cubic F3GaV (Pm-3m), -1% equibiaxial strain in (001) by r2SCAN -> largest spin moment on one atom 2.357 μB, energy relative to the unstrained cell 1.734 meV/atom, mean in-plane stress, positive in tension -2.037 GPa
tetragonal CoPdPt2 (P4/mmm), spin spiral with a rotation angle of 90° by WC -> largest spin moment on one atom 1.905 μB
paramelaconite (Cu4O3), +1.5% [100] uniaxial strain, lateral dimensions fixed by HSE06 -> largest spin moment on one atom 0.726 μB [observed: Cu4O3 (I41/amd): ordered moment 0.46 μB (for Cu, on Cu²⁺, the only magnetic site, by neutron diffraction, on a natural single crystal)]
monoclinic Br2Cl4HOs (C2/m), -2% equibiaxial strain in (100) by r2SCAN+D3(BJ) -> largest spin moment on one atom 1.993 μB, energy relative to the unstrained cell 2.547 meV/atom, mean in-plane stress, positive in tension -0.765 GPa
orthorhombic FeSe2Tl2 (Ibam), same cell size and shape as K2FeSe2 by PBEsol -> largest spin moment on one atom 3.174 μB
trigonal O6RuSrTe (P312), -1.5% equibiaxial strain in (0001) by PBEsol -> largest spin moment on one atom 1.223 μB, energy relative to the unstrained cell 5.434 meV/atom, mean in-plane stress, positive in tension -4.140 GPa
tetragonal Cl5MoNa2O (I4mm) by LAK -> largest spin moment on one atom 0.924 μB
monoclinic Ba2Fe2N3Na (C2/c) by r2SCAN -> largest spin moment on one atom 2.748 μB